Simulation summary

PET-MAD-S 1.6 (machine-learned potential) predicts that alpha-MgSO4 ((001) in-plane biaxial strain of -1.5%) has a volume of 10.8 Å³/atom. In experiments on unstrained MgSO4 (Cmcm), the volume is 11.03 Å³/atom (300 K, diffraction).

DFT-PBE gives Zr2GeO6 (Immm) a computed smallest direct gap of 1.077 eV.